Q: What does HSE06@PBE give for the (010) face of CsRbAu<sub>2</sub>Se<sub>2</sub> (Amm2) (14.3 Å thick layer)?
A: The E<sub>vac</sub> − E<sub>CBM</sub> is 2.2 eV.

Task: estimate the DFT-r2SCAN result for the (010) surface of monoclinic Li2ZrO3 (C2/c) (13.6 Å film).
Answer: computed E<sub>g</sub> 3.4 eV
Experiment gives bulk Li2ZrO3 (C2/c) a smallest direct gap of 5.5 eV (powder, UV-vis diffuse reflectance).

Task: estimate the DFT-PBEsol result for a (111) surface slab of CoSi<sub>2</sub> (cobalt disilicide) (thickness ≈ 12 Å, Ta substituted for the outermost Si).
Answer: computed E<sub>g</sub> 0.0 eV

Task: estimate the DFT-HSE06 result for α-tellurium(IV) oxide (P4<sub>1</sub>2<sub>1</sub>2).
Answer: computed E<sub>g</sub> 4.0 eV
In the lab, it shows an optical gap of 3.5 eV.

Q: What does mBJ give for B20 RuGe (P213)?
A: The computed E<sub>LUMO</sub> − E<sub>HOMO</sub> is 0.182 eV.

Task: estimate the PET-MAD-S 1.6 (machine-learned potential) result for Ga<sub>2</sub>Al<sub>3</sub>P<sub>3</sub>As<sub>2</sub> (Imm2).
Answer: formation energy from the elements -0.6 eV/atom

Q: What does WC give for Fe4Co (I4/mmm)?
A: The computed E<sub>g</sub> is 0.0 eV.

Task: estimate the optB86b-vdW result for MoSeTe (C2/m).
Answer: harmonic average of the effective mass of holes over crystal directions 1.560 m_0